First-principles data

With r2SCAN+U, we obtain for Ba4 Mn3 O12 Sn1 [R-3m, #166] a V/N of 13.3 A^3/atom.
With DFT-r2SCAN, we obtain for Ba1 Fe2 K1 N1 O3 [P-1, #2] a largest site-resolved magnetic moment of 3.22 μB, a magnetization of 0.00 T and an energy advantage of parallel spin alignment over the best alternative arrangement of -584 meV per magnetic atom.
Calculations on Cd2 Lu1 O6 Ta1 [R3, #146] with r2SCANh yield a calculated energy band gap of 3.78 eV.
Calculations on B3 Li7 O12 Si2 [P-4, #81] with DFT-HSE06 yield a calculated lowest direct bandgap of 8.08 eV.
With DFT-r2SCAN, we obtain for Ag2 S4 Si1 Zn1 [Pc, #7] a V/N of 20.9 A^3/atom.
Calculations on Al1 Cs3 O3 [P21/c, #14] with DFT-r2SCAN yield a theoretical density of 4.86 g/cc, a decomposition energy ΔE_d (compound minus competing phases) of -6 meV/atom and a cohesive energy per atom of 4.11 eV/atom.
Calculations on YBiSe3 [P21/m] with r2SCAN+rVV10 yield a theoretical density of 6.13 g/cc and a cohesive energy per atom of 4.28 eV/atom.
Calculations on Cu1 Lu1 Mg1 S3 [Cmcm, #63] with DFT-r2SCAN yield a formation enthalpy of -1.50 eV/atom.
With DFT-r2SCAN, we obtain for P1 Re1 Ti1 [Pnma, #62] (no spin) a formation enthalpy of -0.82 eV/atom.
Calculations on Ag2 F6 Fe1 Li1 [Fm-3m, #225] with DFT-HSE06 yield a V/N of 12.3 A^3/atom.
Calculations on Ce1 Ga2 [Imma, #74] with DFT-PBE yield a net spin moment of 0.33 μ_B/atom. Measurements on Ce1 Ga2 (P6/mmm) find a saturation moment per atom of 0.4667 μB.
With DFT-r2SCAN, we obtain for Li1 N2 W1 [P63/mmc, #194] a net spin moment of 0.13 μ_B/atom.
Calculations on Cl2 Nb1 S1 Se1 [P-1, #2] with vdW-DF3-opt2 yield a theoretical density of 4.02 g/cc and a decomposition energy ΔE_d (compound minus competing phases) of 0 meV/atom.
Calculations on Fe3 Na2 O5 [P-3m1, #164] with PBE+U yield a formation enthalpy of -1.64 eV/atom.
Calculations on lithium hydride [P42/mnm, #136] with DFT-PBE yield a formation enthalpy of -0.38 eV/atom. Experiment gives LiH (Fm-3m) a formation enthalpy of -90.64 kJ/mol (298 K, 7Li isotope).
With DFT-HSE06, we obtain for Sn1 Sr1 Te4 Tl2 [I-42m, #121] a calculated energy band gap of 1.11 eV.